Computed values

crystal; space group; system; functional; theoretical band gap [eV]; expt.
GaTi3; Pm-3m, no. 221; (111) surface plane, 11.5 Å film; HSE06; 0.00; -
Ag6Al; C2/m, no. 12; -; HSE06; 0.00; -
Ga4HfV2; I4/mmm, no. 139; (101) surface plane, 8.0 Å film; HSE06; 0.00; bulk Ga4HfV2 (I4/mmm): band gap = 0 eV (a metal, no gap)
Ga4GeSb2Te; I-42m, no. 121; (100) surface plane, 15.1 Å film; HSE06; 0.77; -